First-principles data

When aluminum vanadium niobium oxide (AlVNb2O8) (space group Cm, monoclinic) (ferromagnetic order) is calculated with mBJ, the highest spin moment of any atom is 1.726 μB. We ran BEEF-vdW on iron germanide (Fe3Ge) (space group Fm-3m, cubic) and found that its density of states N(E) averaged over approximately E_F ± 0.2 eV is 0.748 states/eV per atom, its mean Fermi velocity ⟨v_F⟩ is 2.898 10⁵ m/s, its spin polarization near the Fermi level is -24.76 %, its highest spin moment of any atom is 2.537 μB, its E_MAE (easy axis > 0) is 0.000 meV/atom and its K_MCA (> 0 for an easy axis) is 0.000 MJ/m³. When Fe3Ge (Pm-3m) is measured, the ordered moment is 2.2 μB (for Fe, magnetization and Mossbauer spectroscopy). When CaSn2Te3 (space group P-3m1) (+2% biaxial strain in the (0001) plane, other dimensions held) is calculated with LDA, the electron band mass is 0.15 m_e. When intermetallic Co2Ni3Pt3Al4 (space group Pm, monoclinic) (under an applied pressure of 15 GPa) is calculated with PBEsol+DMFT, the largest long-lived d-shell local moment in the paramagnetic state is 0.488 μB, the instantaneous d-shell moment (maximum over sites) is 1.492 μB and the mass enhancement m*/m is 1.547. We ran PET-OMat-S (machine-learned potential) on intermetallic CrPt2In (space group P4/mmm, tetragonal) and found that its formation energy per atom is -0.29 eV atom⁻¹. We ran PET-MAD-S 1.6 (machine-learned potential) on CaSnTe2 (space group P4/mmm) (remark: without LO-TO splitting) and found that its highest optical phonon frequency at Γ is 164 cm^-1. When intermetallic In2CoAu3Sn3 (space group P3m1, trigonal) is calculated with HSE06 (remark: not the ground state), the calculated band gap is 0.00 eV. When Pt7Al (space group Fm-3m) is calculated with PET-OMAD-S (machine-learned potential), the cell volume per atom is 14.8 Å³ per atom.